## Y3NiIn2Ga3(10-10) (P-62m), 18.4 Å film
hybrid DFT (HSE06) results
remark: doubtful: it includes the strain energy of another functional's geometry
E_surf: 0.99 J m-2

## NbSn3S8 (P3m1), substitutional I on the S site (I_S) (site 3 of 8), 1 in 24
DFT (LDA) results
remark: doubtful: it includes the strain energy of another functional's geometry
substitutional energy: 0.31 eV

## TiSnS3Se (Cm), 2D slab, 1 layer
HISS results
remark: doubtful
electron affinity χ: 6.26 eV

## Zr3Pd2In(110) (P4/mmm), 8.9 Å film
DFT (r2SCAN) results
average DOS within approximately ±0.2 eV of the Fermi level: 0.998 states/eV per atom

## BaLa2ZnS5 (I4/mcm), substitutional Ce on the La site (Ce_La), 1 in 8
hybrid DFT (HSE06) results
theoretical electronic gap between occupied and empty levels: 2.098 eV
total magnetic moment per cell: 1 μB
highest spin moment of any atom: 0.970 μB

## Cu3SbS4 (Fmm2)
DFT (PBEsol) results
theoretical energy gap: 0.00 eV
observed: Cu3SbS4 (famatinite, I-42m): band gap 0.74 eV (298 K)

## lithium oxide (Li2O) (P4_2/mnm), (101) surface, 12.4 Å film
DFT (LDA) results
electron affinity χ: 1.32 eV

## Ga3BN3P(11-20) (P3m1), 6.4 Å film
vdW-DF2 results
ionisation energy: 5.67 eV

## Sn3PO4F3 (P1), substitutional H on the O site (H_O) (1-fold site), 1 in 12
hybrid DFT (HSE06) results
theoretical largest eigenvalue gap in the neighborhood of the Fermi level: 2.744 eV
theoretical electronic gap between occupied and empty levels: 1.030 eV
total magnetic moment per cell: 1 μB
highest spin moment of any atom: 0.054 μB
observed: undoped Sn3PO4F3 (R3): band gap 4.31 eV (powder, 295 K, diffuse reflectance)

## Mn3FeB2C2 (Pm)
DFT (r2SCAN) results
theoretical energy gap: 0.00 eV

## NaH3Si2O6 (Fdd2)
DD-r²SCANH results
theoretical energy gap: 9.76 eV

## HfPtZn (Cmcm)
PET-MAD-S 1.6 (machine-learned potential) results
compression modulus: 152 GPa

## GaAlTe2 (P-6m2)
rVV10 results
theoretical largest eigenvalue gap in the neighborhood of the Fermi level: 0.289 eV
theoretical electronic gap between occupied and empty levels: 0.289 eV

## Sr2NiGe2 (C2/m), (010) surface, 8.6 Å film
PET-OMAD-S (machine-learned potential) results
E_surf: 0.84 J m-2

## cubic K2LiAlH6, substitutional Na on the K site (Na_K), 1 in 8
hybrid DFT (HSE06) results
theoretical largest eigenvalue gap in the neighborhood of the Fermi level: 3.519 eV
theoretical electronic gap between occupied and empty levels: 3.519 eV

## YScPd(001) (Pnma), 16.6 Å film
DFT (PBEsol) results
E_surf: 1.30 J m-2

## B5N4As (Imm2), substitutional Cd on the B site (Cd_B) (next to 4 N), 1 in 25
DFT (PBEsol) results
average DOS within approximately ±0.4 eV of the Fermi level: 0.035 states/eV per atom

## CaCu2Zn2 (I4/mmm), neutral Cu vacancy (6-fold site), 30-atom cell
DFT (r2SCAN) results
average DOS within approximately ±0.4 eV of the Fermi level: 0.435 states/eV per atom

## Mn3N2 (R-3c), (0001) surface, 6.8 Å film
DFT (LDA) results
theoretical energy gap: 0.00 eV

## Ti2Ni(110) (I4/mmm), 12.6 Å film
DFT (LDA) results
remark: doubtful: it includes the strain energy of another functional's geometry
E_surf: 2.31 J m-2

## W2MoAl3N6 (P3m1), neutral W on the Mo site (W_Mo), 48-atom cell, from the pure elements
PET-OMat-S (machine-learned potential) results
defect formation enthalpy ΔHf: 0.22 eV

## Pd5AuAl6 (P2/m), neutral Al vacancy (next to 6 Al, 2 Au and 6 Pd), 24-atom cell
optB88-vdW results
average DOS within approximately ±0.4 eV of the Fermi level: 0.325 states/eV per atom

## Cd2HfSnO6 (R3)
DD-RSH-CAM results
theoretical largest eigenvalue gap in the neighborhood of the Fermi level: 4.753 eV
theoretical electronic gap between occupied and empty levels: 4.753 eV

## ZrNi6Si4 (P-6m2), substitutional Ga on the Si site (Ga_Si) (6-fold site), 1 in 12
HISS results
average DOS within approximately ±0.4 eV of the Fermi level: 0.342 states/eV per atom